DFT results

According to DFT (PBEsol), GaBiSbInO6 [R3, #146] (at a pressure of 2 GPa) has a volume per atom of 13.0 Å3/atom.
At the DFT (PBEsol) level, Ga2SeTeS [Cc, #9] shows a volume per atom of 25.4 Å3/atom.
At the optB88-vdW level, AuCu2Zn [P4/mmm, #123] shows a volume per atom of 14.1 Å3/atom.
At the r2SCAN+D3(BJ) level, InGa5Sb6 [P3m1, #156] (biaxial ε∥ = -1%, (10-10) plane) shows a volume per atom of 29.0 Å3/atom.
At the r2SCAN+D3(BJ) level, Pt5In [P-62m] shows a volume per atom of 15.7 Å3/atom.
At the HSE12s level, MgPb2As2 [C2/m, #12] shows a volume per atom of 26.8 Å3/atom.
According to r2SCAN meta-GGA, VO [P4/nmm] has a volume per atom of 8.9 Å3/atom. When VO (Fm-3m) is measured, the volume is 8.57 Å³/atom (diffraction).
According to r2SCAN meta-GGA, Re3C [P-6m2, #187] has a volume per atom of 12.3 Å3/atom.
At the r2SCAN meta-GGA level, CdPtSn2O6 [Cmmm] shows a volume per atom of 12.6 Å3/atom.
According to HSE06 hybrid DFT, NaCaClBr2 [Cmcm] has a volume per atom of 28.5 Å3/atom.
At the vdW-DF-cx level, WOBr2I2 [C2/m, #12] shows a volume per atom of 28.2 Å3/atom.
According to DFT-LDA, RbCrS2 [R3m, #160] has a volume per atom of 20.0 Å3/atom.